Computed values

PBEsol run on chalcopyrite silver aluminium telluride, +0.8% uniaxial strain along [110] (remark: doubtful) finished: static dielectric constant κ = 11
r²SCAN run on Cl8InK2Tl in I-4, tetragonal finished: static dielectric constant κ = 7
PBEsol run on BaMgSeTe in Pm, monoclinic finished: static dielectric constant κ = 21
PBEsol run on Na2Li2SnO4 in C2/m, +3% uniaxial strain along [100], other dimensions held finished: static dielectric constant κ = 8
PBEsol run on Cs2Na2OIBr in I4mm finished: static dielectric constant κ = 8
r2SCAN+D3(BJ) run on lutetium niobate (LuNbO4) in Cmcm, orthorhombic finished: static dielectric constant κ = 10 [expt.: LuNbO4 (C2/c): static permittivity 17.4 (ceramic, microwave frequency (GHz))]
PBEsol run on Ca3Al2O6 in I4/mmm, at 6 GPa finished: static dielectric constant κ = 15 [expt.: Ca3Al2O6 (Pa-3) at ambient pressure: static permittivity 14.5 (ceramic, microwave frequency, sintered at 1425 C)]
r²SCAN run on Mg4TaNbN6 in Cm finished: static dielectric constant κ = 10
PBEsol run on MgLi2SnTe4 in I-4 finished: static dielectric constant κ = 9
PBEsol run on La4N2S3 in C2/c, monoclinic, +1.5% uniaxial strain along [010] finished: static dielectric constant κ = 21
r²SCAN run on F6LiNaSn in P312, trigonal finished: static dielectric constant κ = 7
PBEsol run on Na2HgTe in Fm-3m (remark: doubtful) finished: static dielectric constant κ = 22
PBEsol run on Ag2BiBr6Na in R3, rhombohedral finished: static dielectric constant κ = 12
r2SCAN+D3(BJ)-ATM run on calcium tellurate (CaTeO4) in P2/c, monoclinic, on the lattice of CaWO4 finished: static dielectric constant κ = 10
SG4 run on aluminium phosphide (AlP) in P4_2/mnm, tetragonal finished: static dielectric constant κ = 10 [expt.: AlP (F-43m): static permittivity 9.8 (compilation)]
PBEsol run on Ga2In3N6Sc in P3m1, trigonal (remark: doubtful) finished: static dielectric constant κ = 13